{"formula": "Cd4HgO5", "sg": "I4/m", "xc": "r2SCAN meta-GGA", "density of states within about 0.2 eV of the Fermi energy [states/eV per atom]": 0.134}
{"formula": "rhombohedral SnPb4Se2Te3", "sg": "R-3m, #166", "case": "ε_biax = +1.5% in the (0001) plane", "xc": "GW (G0W0@r2SCAN)", "theoretical minimum direct energy gap [eV]": 0.701}
{"formula": "Pt3Sn", "sg": "Fm-3m", "xc": "r2SCAN meta-GGA", "density of states within about 0.2 eV of the Fermi energy [states/eV per atom]": 0.441, "average Fermi velocity [10⁵ m/s]": 8.041}
{"formula": "hexagonal PdTiGe", "sg": "P-62m, #189", "case": "+2.4% [0001] uniaxial strain", "xc": "vdW-DF3-opt2", "density of states within about 0.2 eV of the Fermi energy [states/eV per atom]": 0.574, "E_strained − E_unstrained [meV per atom]": 2.806, "uniaxial normal stress (compression negative) [GPa]": 2.416}
{"formula": "bcc Sn", "case": "external pressure of 3 GPa", "xc": "MACE-MPA-0 (machine-learned potential)", "V/N [Å³/atom]": 25.9, "lab value": "Sn (I41/amd) at ambient pressure: volume = 27.06 Å³/atom (298 K, diffraction)"}
{"formula": "trigonal ZnLiNaTe2", "sg": "P3m1, #156", "case": "ε_biax = +1.5% in the (0001) plane", "xc": "ωB97X", "theoretical E_gap [eV]": 5.74}
{"formula": "tetragonal ZrGeSi4N8", "sg": "I-4, #82", "xc": "r2SCAN meta-GGA", "formation energy per atom [eV per atom]": -1.04}
{"formula": "As2O3", "sg": "R3m", "case": "-2% uniaxial strain along [1-100]", "xc": "PET-OMat-S+D3(BJ) (machine-learned potential)", "remark": "doubtful: it relaxed to a cell whose proportions differ from the given one's by over 8%", "V/N [Å³/atom]": 17.9, "lab value": "unstrained As2O3 (P21/c): volume = 15.74 Å³/atom (diffraction)"}
{"formula": "orthorhombic SiO2", "sg": "Ama2, #40", "case": "external pressure of 16 GPa", "xc": "HSE06+BSE", "binding energy E_bind of the lowest momentum-direct exciton [eV]": 1.056, "real part of the complex refractive index at 589 nm with excitonic effects": 1.651, "lab value": "SiO2 (amorphous) at ambient pressure: refractive index = 1.46 (glass); SiO2 (α-quartz, P3121) at ambient pressure: exciton binding energy = 0.6 eV (single crystal, approximate, absorption edge minus first exciton peak)"}
{"formula": "orthorhombic MoCuO4", "sg": "Cmcm, #63", "case": "+1.6% [100] uniaxial strain", "xc": "DFT (PBEsol)", "V/N [Å³/atom]": 12.7, "lab value": "unstrained MoCuO4 (P-1): volume = 11.13 Å³/atom (diffraction)"}
{"formula": "orthorhombic TaScO4", "sg": "P21212, #18", "xc": "DFT (PBEsol)", "energy relative to the ordered P2/c structure [meV per atom]": 36.10}
{"formula": "tetragonal ZnCdSe2", "sg": "P4/mmm, #123", "xc": "DFT-LDA", "V/N [Å³/atom]": 19.7}